MACE-MPA-0 (machine-learned potential) predicts that AlAg₃ in Fm-3m has an average volume per atom of 17 A^3/atom.
optB88-vdW predicts that WSiC₂ in P3m1 has an average volume per atom of 12 A^3/atom.
GGA-PBEsol predicts that AgMo₃ in Pm-3m has an average volume per atom of 15 A^3/atom.
r2SCAN+rVV10 predicts that Be2C in Fm-3m has an average volume per atom of 7 A^3/atom. Experiment gives Be2C (Fm-3m) a volume of 6.77 Å³/atom (diffraction).
r2SCAN meta-GGA gives hafnium dichloride in Fm-3m an average volume per atom of 20 A^3/atom.
MACE-MPA-0 (machine-learned potential) predicts that tetragonal cesium superoxide in I4/mmm has an average volume per atom of 24 A^3/atom. As measured, it has a volume of 24.55 Å³/atom (diffraction).
GGA-PBEsol gives ordered Ga₀.₇₅Al₀.₂₅P in R3m an average volume per atom of 20 A^3/atom.
PBE+D3(BJ) predicts that beta-Sn in I41/amd has an average volume per atom of 27 A^3/atom. As measured, Sn (I41/amd) has a volume of 27.05 Å³/atom (diffraction).
r2SCAN meta-GGA gives TaW in Pm-3m (1 + 1 superlattice) an average volume per atom of 17 A^3/atom.
GGA-PBEsol gives cesium peroxide in Immm (+1.2% biaxial strain in the (001) plane) an average volume per atom of 26 A^3/atom. Experiment gives unstrained CsO (Immm) a volume of 26.11 Å³/atom (diffraction).
BLYP predicts that LaPt2B2C in I4/mmm has an average volume per atom of 14 A^3/atom.
rev-vdW-DF2 predicts that AlTi₃C in Pm-3m has an average volume per atom of 14 A^3/atom.
GGA-PBE gives AuCu3-type In₃Y (at 8 GPa) an average volume per atom of 23 A^3/atom. As measured, In3Y (Pm-3m) at ambient pressure has a volume of 24.33 Å³/atom (diffraction).
GGA-PBE predicts that sphalerite zinc selenide (+1% biaxial strain in the (001) plane) has an average volume per atom of 24 A^3/atom. Measurements on unstrained ZnSe (F-43m) find a volume of 22.76 Å³/atom (diffraction).
vdW-DF gives B2 nickel monoaluminide an average volume per atom of 13 A^3/atom. In experiments on it, the volume is 11.96 Å³/atom (diffraction).
BLYP predicts that TiSiC₂ in P-4m2 (+1% biaxial strain in the (110) plane) has an average volume per atom of 12 A^3/atom.
DFT-LDA predicts that Al₂AgTi in P3m1 has an average volume per atom of 16 A^3/atom.
AM05 gives AlNiRuNb in P4mm an average volume per atom of 14 A^3/atom.
WC predicts that zinc-blende InP in F-43m has an average volume per atom of 25 A^3/atom. Measurements on InP (F-43m) find a volume of 25.27 Å³/atom (diffraction).
GGA-PBEsol predicts that lithium aluminate in I4₁/amd has an average volume per atom of 8 A^3/atom. When LiAlO2 (P41212) is measured, the volume is 10.52 Å³/atom (diffraction).
AM05 gives Cu₂BaS₂ in I4/mmm (+2% biaxial strain in the (001) plane) an average volume per atom of 19 A^3/atom. As measured, unstrained Cu2BaS2 (Pnma) has a volume of 19.51 Å³/atom (diffraction).
DFT-LDA gives ordered In₀.₇₅Ga₀.₂₅P in P-4m2 an average volume per atom of 23 A^3/atom.
DFT-LDA predicts that ordered ZnTe₀.₂₅Se₀.₇₅ in P-43m has an average volume per atom of 23 A^3/atom.
PET-MAD-S 1.6 (machine-learned potential) predicts that ordered Ga₀.₂₅Al₀.₇₅As in P-43m has an average volume per atom of 23 A^3/atom.
GFN1-xTB (tight binding) predicts that titanium in Fm-3m has an average volume per atom of 18 A^3/atom. As measured, Ti (P63/mmc) has a volume of 17.64 Å³/atom (diffraction).
Stillinger-Weber (force field) gives wurtzite CdTe in P63mc an average volume per atom of 34 A^3/atom. In experiments on CdTe (F-43m), the volume is 34.01 Å³/atom (diffraction).
PET-OMAD-S+D3(BJ) (machine-learned potential) predicts that AlInO₃ in R3m has an average volume per atom of 11 A^3/atom.
DFT-LDA predicts that thallium indium disulfide-II in R-3m has an average volume per atom of 23 A^3/atom. Experimentally, TlInS2 (R-3m) has a volume of 23.39 Å³/atom (diffraction).
SCAN predicts that cubic perovskite cesium cadmium fluoride has an average volume per atom of 18 A^3/atom.
PET-OMat-S (machine-learned potential) predicts that fluorite-type PtGa2 in Fm-3m (at 2 GPa) has an average volume per atom of 18 A^3/atom. Experiment gives PtGa2 (Fm-3m) at ambient pressure a volume of 17.21 Å³/atom (diffraction).
GGA-PBEsol predicts that ordered Ge₀.₂₅Si₀.₇₅ in Fmm2 (+1% uniaxial strain along [100]) has an average volume per atom of 22 A^3/atom.
vdW-DF2 predicts that ordered Ga₀.₅In₀.₅N in R-3m has an average volume per atom of 13 A^3/atom.